Task: estimate the r2SCAN meta-GGA result for Ni$_5$Zn$_8$(110) [I$\bar{4}$3m, no. 217] (treated as non-magnetic).
Answer: surface energy σ 1.5 J m⁻²

Task: estimate the r2SCAN+rVV10 result for KLa$_2$Te$_3$ [P$\bar{3}$m1, no. 164].
Answer: mean atomic volume 37 Å³/atom

Task: estimate the r2SCAN meta-GGA result for the (1-10) surface of MgGeV2O8 [P1].
Answer: surface energy σ 0.7 J m⁻²

Task: estimate the r2SCAN meta-GGA result for Mn$_2$Fe$_3$Si$_5$ [P4/mnc, no. 128].
Answer: elastic shear modulus 68 GPa and Young's modulus of elasticity 176 GPa

Task: estimate the r2SCAN+rVV10 result for Mg$_6$ZnAlSbTe$_7$ [Pm, no. 6].
Answer: mean atomic volume 32 Å³/atom

Task: estimate the r2SCAN meta-GGA result for SrSnTe$_2$ [P$\bar{3}$m1, no. 164].
Answer: bulk modulus B$_0$ 39 GPa

Task: estimate the r2SCAN+rVV10 result for Sr$_3$Pd [P2$_1$/c, no. 14].
Answer: density 3.95 g cm⁻³, cohesive energy 2.90 eV atom⁻¹ and density of states at the Fermi energy 0.578 per eV per atom

Q: What does r2SCAN meta-GGA give for V$_3$Ga$_2$N [P4$_1$32, no. 213]?
A: The total magnetic moment per atom is 0.0 μB per atom.

Q: What does r2SCAN meta-GGA give for Li$_2$FeO$_2$(11$\bar{1}$) [C2/m, no. 12]?
A: The surface energy σ is 0.6 J m⁻².

Q: What does PBEsol ΔSCF, scaled to measurement give for Cs3CaH5 [Immm]?
A: The estimated lowest 4f→5d absorption energy of Ce³⁺ is 2.28 eV.

Task: estimate the r2SCAN+rVV10 result for monoclinic CdHg₂TeSeS [Cc].
Answer: total magnetic moment per atom 0.0 μB per atom

Q: What does r2SCAN+rVV10 give for Cu$_2$BeGeSe$_4$ [I$\bar{4}$, no. 82]?
A: The bulk modulus B$_0$ is 75 GPa.